First-principles data

GeSb2O6 (R3), lattice parameters set to SnSb2O6 values | SevenNet-l3i5 (machine-learned potential) | single-crystal elastic constant C44 25.55 GPa | Poisson's ratio from the Hill-averaged bulk and shear moduli 0.179 | polycrystalline longitudinal sound velocity 3.744 km/s | v_t (polycrystal) 2.341 km/s | elastic Debye temperature θ_D 307.0 K
Ba2ZrPbO6 (P4/mmm) | DFT-PBE | effective mass of electrons 0.18 mₑ
PdNiGaAg (Cm) | DFT-PBE | heat of formation -0.15 eV atom⁻¹
NaNbO3 (sodium niobate) (R3m), +2.4% (0001) biaxial strain | DFT-PBEsol | cell volume per atom 12.7 Å3/atom [experiment: unstrained NaNbO3 (Pbcm): volume 11.88 Å³/atom (diffraction)]
InScSi2O7 (C2) | DFT-PBE | polycrystalline shear modulus in the Voigt-Reuss-Hill approximation 65.19 GPa | Young's modulus (Voigt–Reuss–Hill average) 171.3 GPa | Poisson's ratio from the Hill-averaged bulk and shear moduli 0.314 | polycrystalline longitudinal sound velocity 7.664 km/s | v_t (polycrystal) 3.993 km/s
Fe4PtNi2 (R-3m) | WC (remark: doubtful: it includes the strain energy of another functional's geometry) | heat of formation 0.02 eV atom⁻¹
Pt (platinum), at 4.5 GPa | DFT-PBEsol | cell volume per atom 14.8 Å3/atom [experiment: Pt (Fm-3m) at ambient pressure: volume 15.08 Å³/atom (diffraction)]
rhombohedral aluminium fluoride, at 8 GPa | DFT-PBE | calculated band gap 8.37 eV [experiment: AlF3 (R-3c) at ambient pressure: band gap 11.0 eV (approximate value)]
VNbSe4 (Cmmm) | MS2 | density of states within about 0.2 eV of the Fermi energy 0.537 states/eV per atom | near-E_F spin polarization 40.48 % | largest local spin magnetic moment μ_spin 1.436 μ_B
NiCu5 (P4/mmm), -0.5% uniaxial strain along [100] | DFT-PBE | density of states within about 0.2 eV of the Fermi energy 0.478 states/eV per atom | E_strained − E_unstrained 0.110 meV/atom | σ_uniaxial (tensile > 0) -0.528 GPa
Hf3Mo3CN5 (P2/m), on the lattice of Hf3Zr3CN5 | DFT-PBEsol | mean nearest-neighbour distance 2.179 Å | average nearest-neighbor distance at the 6-coordinate Mo site 2.288 Å
NbCu (P-6m2) | DFT-PBE | density of states within about 0.2 eV of the Fermi energy 0.788 states/eV per atom | Fermi-surface average of v_F 5.105 10⁵ m/s